Calculated properties

CuPt-ordered GaAlAs2 (R3m), (11-20) surface, 12.2 Å film by PBE+D3(BJ) => E$_{vac}$ − E$_{VBM}$ 5.0 eV
C$_2$HfSi (P3m1), (11$\bar{2}$0) slab, 5.0 Å thick film by PBEsol => E$_{vac}$ − E$_{VBM}$ 3.7 eV
Cu2HfP2 (P-3m1), Te substituting for P, 1 in 12 by SCAN => DOS within ~0.4 eV of E$_F$ 0.174 states/eV per atom
rhombohedral BiI3 (R-3), sheet, 1 layer by HSE06@PBE => EA 3.7 eV
alpha-cristobalite O$_2$Si, neutral H interstitial, supercell size: 24 atoms by SCAN => computed largest gap near E$_F$ 3.953 eV, computed gap between the highest occupied and lowest unoccupied levels 3.953 eV [measured: undoped O2Si (quartz, P3121): band gap = 9.0 eV (approximate)]
CoHfW (Fmmm), (110) slab, 8.5 Å thick film by PBEsol => nearest-neighbor distance averaged over all atoms 2.494 angstrom, slab thickness between the outermost nuclei 6.903 angstrom, shortest interatomic distance 2.435 angstrom
CaCsH$_3$ (R$\bar{3}$m), neutral H vacancy, (111) biaxial strain ε = -1% (indexed on the ordered crystal's axes), 45 atoms per cell, elemental reference states by MACE-MPA-0 (machine-learned potential) => formation enthalpy 0.6 eV
O$_3$Pb$_2$SSn$_2$, sheet by HSE06@PBE => EA 2.3 eV
AlInGaPSb2 (C2221), (110) surface, 11.5 Å film by PBEsol => E$_{vac}$ − E$_{VBM}$ 4.4 eV
BInP$_2$ (R3m), (11$\bar{2}$0) slab, 7.3 Å thick film by PBE => EA 4.4 eV
Bi$_2$Te$_3$ (R$\bar{3}$m), Pb substitutional on Bi, with 7.14% lead by PBE+D3(BJ) => lattice parameter a 4.374 angstrom, c-axis length 30.38 angstrom, average distance from the dopant site to its 6 nearest neighbors 3.199 angstrom, atomic volume change ΔΩ/Ω$_0$ -0.209 %
wurtzite InP, (10$\bar{1}$0) slab, 7.2 Å thick film by r2SCAN => E$_{vac}$ − E$_{VBM}$ 5.4 eV [measured: InP (F-43m): ionisation energy = 5.75 eV]
α-Ga$_2$O$_3$, neutral O vacancy, in the gallium-rich limit, using a cell of 40 atoms by MACE-MPA-0+D3(BJ) (machine-learned potential) => formation enthalpy 1.7 eV
BaSrSi4 (I-4m2), (100) surface, 9.0 Å film by PBE+D3(BJ) => DOS within ~0.2 eV of E$_F$ 0.400 states/eV per atom
NbO$_4$Y (P2/c), neutral O vacancy (3-fold site), supercell size: 24 atoms by PBEsol => max. displacement of host atoms 0.209 angstrom
AsCu$_2$ (P4/nmm) by LDA => DOS within ~0.2 eV of E$_F$ 0.358 states/eV per atom
ClOV, sheet by LDA => DOS within ~0.4 eV of E$_F$ 0.769 states/eV per atom, spin polarization near E$_F$ 95.12 %, maximum local spin moment 1.841 Bohr magnetons
Al$_4$As$_3$P (P$\bar{4}$3m) by AM05 (remark: doubtful: it includes the strain energy of another functional's geometry) => ΔH$_f$ -0.4 eV/atom
Pb3SSeTe (P3m1), (11-20) surface, 8.6 Å film by r2SCAN => E$_{vac}$ − E$_{VBM}$ 4.8 eV
AgCuS (Cmcm), (010) slab, 13.4 Å thick film by vdW-DF-cx => E$_{vac}$ − E$_{VBM}$ 5.0 eV
Mg$_2$O$_3$Zn (Immm), (010) slab, 8.5 Å thick film by PBEsol => E$_{surf}$ 0.9 J/m²
diamond-cubic Ge (Fd$\bar{3}$m), (110) slab, film thickness: 6.1 Å, termination: H by r2SCAN => E$_{vac}$ − E$_{VBM}$ 4.7 eV
CsLaSi$_4$ (C222$_1$), (110) slab, 6.7 Å thick film by PBE (remark: doubtful: it includes the strain energy of another functional's geometry) => E$_{surf}$ 0.1 J/m²
GeBi2Te4 (R-3m), sheet, 2 layers by rev-vdW-DF2 => cleavage energy E$_{cl}$ 0.3 J/m²
CaLa (Pm$\bar{3}$m) by PBE => DOS within ~0.4 eV of E$_F$ 1.446 states/eV per atom, Voigt–Reuss–Hill shear modulus 15.44 GPa, VRH Young's modulus 38.84 GPa, C11 35.38 GPa, C12 22.34 GPa, C44 27.16 GPa
Mo$_2$NbP$_4$Ta (Amm2), W substitutional on Mo (site 1 of 2), 1 out of 6 by vdW-DF-cx => DOS within ~0.4 eV of E$_F$ 0.423 states/eV per atom
In$_3$Pd$_2$ (P$\bar{3}$m1), (10$\bar{1}$0) slab, 4.0 Å thick film by PET-MAD-S 1.6 (machine-learned potential) => E$_{surf}$ 1.3 J/m²
AlIn$_5$N$_6$ (P3m1), C substitutional on N (site 6 of 6), 1 out of 18 by PBEsol => computed gap between the highest occupied and lowest unoccupied levels 0.000 eV
CuNi (P4/nmm), (001) slab, 14.1 Å thick film by WC => computed energy band gap 0.0 eV
MoTe2 (P21/m) by PBE+D3(BJ) => ΔH$_f$ -0.2 eV/atom [measured: formation enthalpy = -84 kJ/mol (powder, 298.15 K, quoted from O'Hare and Hope)]
wurtzite TeZn (P6$_3$mc), neutral Te vacancy, +1% biaxial (0001) strain, 36-atom supercell, Zn-rich conditions by PBE => formation enthalpy 2.0 eV
Mg2SiO4 (Fd-3m), neutral O vacancy, 28-atom cell, from the pure elements by MACE-MPA-0 (machine-learned potential) => formation enthalpy 6.7 eV